Calculated properties

At the PET-MAD-S 1.6 (machine-learned potential) level, β-SiC (+0.5% biaxial strain in the (001) plane) shows a volume of 10.4 Å³ per atom. When unstrained SiC (F-43m) is measured, the volume is 10.35 Å³/atom (diffraction).
According to PBE, ZrWN2 (space group P-6) (-0.5% biaxial strain in the (10-10) plane) has a volume of 11.8 Å³ per atom.
At the rev-vdW-DF2 level, ordered Hf0.5Zr0.5 (space group R-3m) (at 3 GPa) shows a volume of 21.9 Å³ per atom.
At the rVV10 level, Fe2PdMn (space group P3m1) (+1% biaxial strain in the (0001) plane) (remark: not the ground state; doubtful) shows a volume of 12.8 Å³ per atom.